Calculated properties

According to r2SCAN, CuAl$_4$ (space group R$\bar{3}$m, no. 166) has an average volume per atom of 14.9 Å³ per atom.
At the r2SCAN level, CaLaTeSe (space group R3m) shows a room-temperature resistivity of 55.6 μΩ cm.
At the PET-OMAD-S (machine-learned potential) level, PMCA CZTS shows an average volume per atom of 19.4 Å³ per atom. In the lab, Cu2ZnSnS4 (I-4) shows a volume of 20.02 Å³/atom (293 K, diffraction).
According to optB88-vdW, Ni$_3$SnN (space group Pm$\bar{3}$m, no. 221) (-3% (111) biaxial strain) has a computed band gap of 0.00 eV.
At the r2SCAN level, ScTiNi$_4$ (space group F$\bar{4}$3m, no. 216) (remark: without LO-TO splitting) shows a highest Γ-point phonon frequency of 371 cm⁻¹.
According to rVV10, Nb$_3$ZrS$_5$Te$_3$ (space group P3m1, no. 156) has an average volume per atom of 23.4 Å³ per atom.
According to r²SCAN+D3(BJ), FrLuS2 (space group P63/mmc) (remark: without LO-TO splitting) has a highest Γ-point phonon frequency of 290 cm⁻¹.
At the r2SCAN level, Rb$_3$KN$_4$F$_2$ (space group Cm, no. 8) shows a formation energy from the elements of -1.23 eV atom⁻¹.
According to r2SCAN, CsKAg$_2$ZrS$_4$ (space group P2, no. 3) (-1.2% (010) biaxial strain) has a unit-cell parameter a of 6.056 Å, a b-axis length of 6.135 Å, a lattice parameter c of 7.239 Å, a calculated density of 4.022 g/cm3, an average nearest-neighbour interatomic distance of 2.685 Å and a d$_{min}$(S–first shell) of 2.418 Å.
According to PBEsol, chalcopyrite cadmium tin arsenide (+3% [110] uniaxial strain) (remark: without LO-TO splitting) has a highest Γ-point phonon frequency of 219 cm⁻¹.
According to PBEsol, IrPt$_5$Ni$_3$ (space group P31m, no. 157) (remark: without LO-TO splitting) has a highest Γ-point phonon frequency of 261 cm⁻¹.
At the r2SCAN level, LiLa$_2$AuO$_2$Se$_2$ (space group P$\bar{4}$m2, no. 115) (+1.6% (001) biaxial strain) shows an average volume per atom of 19.6 Å³ per atom.
At the PBEsol level, Co$_2$AgAl (space group Fmmm, no. 69) (remark: doubtful: it relaxed to a cell whose proportions differ from the given one's by over 8%) shows a magnetic moment per atom of 0.55 μB/atom.
At the HSE06 level, VInO$_3$ (space group R$\bar{3}$, no. 148) shows an electron effective mass of 0.50 mₑ.
At the r²SCAN+D3(BJ)-ATM level, Cs$_2$BiOF$_5$ (space group I4mm, no. 107) shows a lowest Γ-point phonon frequency excluding acoustic modes (imaginary reported as negative) of 48.86 cm⁻¹, an average electronic part of the relative permittivity of 2.255, a directionally averaged long-wavelength refractive index of 1.502 and an extraordinary minus ordinary refractive index of 0.034.
According to PET-MAD-S 1.6 (machine-learned potential), K$_2$NbF$_4$ (space group I4/mmm, no. 139) has a formation energy from the elements of -2.54 eV atom⁻¹.
At the PBEsol level, Cu$_2$HgPbS$_4$ (space group I$\bar{4}$2m, no. 121) (under 1 GPa pressure) shows a lowest Γ-point phonon frequency excluding acoustic modes (imaginary reported as negative) of 46.30 cm⁻¹.
According to HSE06, CaTiB$_4$ (space group P6/mmm, no. 191) has a computed band gap of 0.00 eV.
According to HSE06, CuHf$_2$Sb$_3$ (space group P$\bar{4}$m2, no. 115) has a density of states within about 0.2 eV of the Fermi energy of 0.326 states/eV per atom.
At the r²SCAN+D3(BJ)+SOC level, Cu2CdSnSeS3 (space group Cm) shows a formation energy from the elements of -0.54 eV atom⁻¹.
According to HSE06+D3(BJ), ordered Hf$_{0.5}$Ti$_{0.5}$Se$_2$ (space group C2/m, no. 12) has a computed band gap of 0.22 eV.
At the PBEsol level, LuTaS$_4$ (space group C2/c, no. 15) (remark: doubtful: the gap is so narrow that the bands may be inverted) shows a harmonic average of the effective mass of holes over crystal directions of 0.337 mₑ.
At the r2SCAN level, LaRh2Cu4 (space group I4/mmm) shows an average volume per atom of 15.1 Å³ per atom.
At the r²SCAN+D3(BJ) level, Mg3CdTe4 (space group P-43m) shows a computed band gap of 2.41 eV. In the lab, Mg3CdTe4 (alloy, F-43m) shows a band gap of 2.8 eV (film).
According to r²SCAN+SOC, BaSrPdAg (space group Amm2, no. 38) (+1% (001) biaxial strain) has an average volume per atom of 31.6 Å³ per atom.
According to CHGNet 0.3.0 (machine-learned potential), YGe$_3$ (space group Cmcm, no. 63) (-1% [010] uniaxial strain) has a strain energy per atom of 0.216 meV per atom and a tension-positive uniaxial stress of -0.324 GPa.
According to PBEsol, PbCd$_2$SeTe$_2$ (space group Cm, no. 8) has an average volume per atom of 35.3 Å³ per atom.
At the r2SCAN level, Na$_2$PbGeSe$_4$ (space group Cm, no. 8) (+0.75% (010) biaxial strain) (remark: without LO-TO splitting) shows a highest Γ-point phonon frequency of 271 cm⁻¹.
At the PBEsol level, Sr2CaO3 (space group P-3m1) shows a static dielectric constant κ of 18.2.
According to r²SCAN+rVV10, Ba3Sc4O9 (space group R-3) has a computed smallest direct gap of 4.226 eV.
According to HSE06, Sr$_3$Fe$_2$O$_5$ (space group Immm, no. 71) (remark: doubtful) has a computed band gap of 1.08 eV.
At the PBEsol+SOC level, RuCuBi$_2$O$_6$ (space group R3, no. 146) (remark: not the ground state) shows a density of states within about 0.2 eV of the Fermi energy of 0.595 states/eV per atom, a highest spin moment of any atom of 0.704 μ_B and a maximum absolute site-resolved orbital moment m$_{orb}$ of 0.026 μ_B.